{"compound": "GaAl6As7", "space_group": "I-4m2", "method": "HSEsol", "calculated band gap [eV]": 1.98}
{"compound": "Hf3TiO8", "space_group": "C2/m", "system": "-1.6% biaxial strain in the (001) plane", "method": "DFT-PBEsol", "calculated band gap [eV]": 2.67}
{"compound": "rhombohedral Sc2Ru3Ni", "space_group": "R-3m", "method": "WC", "calculated band gap [eV]": 0.00}
{"compound": "tetragonal Mg3ZnO4", "space_group": "I-42m", "method": "DFT-HSE06", "calculated band gap [eV]": 4.37}
{"compound": "HfZrS2Se2", "space_group": "P2/m", "method": "CAM-B3LYP", "calculated band gap [eV]": 3.67}
{"compound": "trigonal WRhAl", "space_group": "P3_112", "method": "mBEEF", "calculated band gap [eV]": 0.00}
{"compound": "MgRuGa", "space_group": "Cmcm", "method": "HSEsol", "calculated band gap [eV]": 0.00}
{"compound": "MoZn3", "space_group": "Pmm2", "system": "on the lattice of MoPd3", "method": "DFT-HSE06", "calculated band gap [eV]": 0.00}
{"compound": "orthorhombic Ca2MgO3", "space_group": "Immm", "system": "at 4.5 GPa", "method": "DFT-HSE06", "calculated band gap [eV]": 5.89}
{"compound": "trigonal W3MoAl2C2", "space_group": "P3m1", "method": "DFT-HSE06", "calculated band gap [eV]": 0.00}
{"compound": "AuPdSn", "space_group": "F-43m", "system": "on the lattice of AuInSn", "method": "DFT-r2SCAN", "calculated band gap [eV]": 0.00}
{"compound": "Ga2AlBP4", "space_group": "P3m1", "method": "DFT-HSE06", "calculated band gap [eV]": 1.45}
{"compound": "tetragonal CaCo2Si2", "space_group": "I4/mmm", "method": "SG4", "calculated band gap [eV]": 0.00}
{"compound": "LaRuSi3", "space_group": "Fmm2", "method": "PBEsol+DMFT", "calculated band gap [eV]": 0.00, "lab value": "LaRuSi3 (I4mm): band gap = 0 eV (a metal, no gap)"}
{"compound": "hexagonal Hf4SiC2As", "space_group": "P-6m2", "system": "on the lattice of Ti4SiC2As", "method": "DFT-HSE06", "calculated band gap [eV]": 0.00}
{"compound": "cubic Pt3Al", "space_group": "Pm-3m", "system": "+1.6% biaxial strain in the (110) plane", "method": "DFT-HSE06", "calculated band gap [eV]": 0.00}
{"compound": "BaMgTe2", "space_group": "R-3m", "method": "rMS-RPBEl", "calculated band gap [eV]": 1.77}
{"compound": "tetragonal RuPtNi2Ge2", "space_group": "P4mm", "method": "DFT-PBEsol", "calculated band gap [eV]": 0.00}
{"compound": "monoclinic indium(III) oxide (In2O3)", "space_group": "C2/m", "system": "+1.5% uniaxial strain along [100]", "method": "SCAN+rVV10", "calculated band gap [eV]": 1.07, "lab value": "unstrained In2O3 (Ia-3): band gap = 2.95 eV (ceramic, diffuse reflectance)"}
{"compound": "hexagonal Hf2GeN", "space_group": "P6_3/mmc", "system": "+2.4% biaxial strain in the (0001) plane, other dimensions held", "method": "DFT-HSE06", "calculated band gap [eV]": 0.00}
{"compound": "trigonal CaSnSeO6", "space_group": "P312", "method": "DFT-HSE06", "calculated band gap [eV]": 4.23}
{"compound": "tetragonal Ca6MgCd3Al2", "space_group": "I4mm", "method": "DFT (LDA)", "calculated band gap [eV]": 0.00}
{"compound": "orthorhombic Hf2V2CN3", "space_group": "Pmm2", "method": "DFT-r2SCAN", "calculated band gap [eV]": 0.00}
{"compound": "trigonal MgZn2O3", "space_group": "P31m", "method": "CAM-B3LYP", "calculated band gap [eV]": 6.39, "lab value": "MgZn2O3 (alloy, P63mc): band gap = 3.99 eV (film, optical transmission)"}